Calculated properties

| compound | space group | case | functional | remark | result | experiment |
|---|---|---|---|---|---|---|
| monoclinic ordered Ge0.25Si0.75O2 | C2 | +0.5% biaxial strain in the (001) plane | DFT-PBE | - | mean electron mass 0.62 electron masses | - |
| tetragonal IrLaGe3 | I4mm | - | PET-MAD-S 1.6 (machine-learned potential) | - | energy of formation -0.76 eV per atom | - |
| tetragonal barium titanate | - | -4.5% uniaxial strain along [001] | DFT-PBE | - | lattice constant a 4.037 Å; lattice constant c 4.037 Å; density 5.885 g/cm³; mean distance to the nearest neighbour 2.110 Å; shortest distance from O to its first shell of neighbours 1.848 Å; longest distance from O to its first shell of neighbours 2.022 Å | unstrained BaTiO3 (P4mm): a = 3.99 Å, density 6.017 g/cm³ (theoretical (fully dense) density) |
| MgSnO2 | - | nanosheet, -1.5% uniaxial strain along a shortest lattice vector | DFT-PBE | doubtful | ionization potential 3.63 eV | - |
| rhombohedral HfSi4CGe4 | R3m | - | rev-vdW-DF2 | - | density of states within about 0.2 eV of the Fermi level 0.514 states/eV per atom | - |
| monoclinic zinc silicon nitride (ZnSiN2) | P2_1/c | -1% biaxial strain in the (001) plane | DFT-PBE | - | energy relative to the unstrained cell 2.559 meV/atom; mean in-plane stress, positive in tension -3.249 GPa | - |
| rhombohedral nickel carbonate (NiCO3) | R-3c | - | DFT (LDA) | doubtful | hole mass (harmonic mean over directions) 3.069 m_e | - |
| Ni | Fm-3m | - | DFT-r2SCAN | - | net moment 0.74 μB per atom | saturation moment per atom 0.62 μB (ground state) |
| orthorhombic Al3AsSb2 | Imm2 | -1% biaxial strain in the (001) plane | DFT-PBE | doubtful | static permittivity 13.0 | - |
| rhombohedral Nb2Hf3CN4 | R-3m | - | PET-OMAD-S (machine-learned potential) | - | energy of formation -1.55 eV per atom | - |
| Mn3ZnN | Pm-3m | - | PET-OMat-S (machine-learned potential) | - | volume 11.0 Å³ per atom | volume 11.88 Å³/atom (diffraction) |
| SiGe | R3m | - | GFN1-xTB (tight binding) | - | volume 23.1 Å³ per atom | - |
| orthorhombic ordered Ta0.5Nb0.5Al3 | Cmmm | -1.5% biaxial strain in the (010) plane | DFT-PBEsol | - | volume 15.2 Å³ per atom | - |
| BiSb3Se3Te3 | - | nanosheet, -1.2% biaxial strain in its plane | HSE06@PBE | - | calculated band gap 1.04 eV | - |
| WTaS4 | - | nanosheet, -3% biaxial strain in its plane | DFT-PBEsol | - | density of states within about 0.2 eV of the Fermi level 0.499 states/eV per atom | - |
| cubic SnLiMg | F-43m | - | SCAN | - | density of states within about 0.2 eV of the Fermi level 0.406 states/eV per atom; mean Fermi velocity 8.871 10⁵ m/s | - |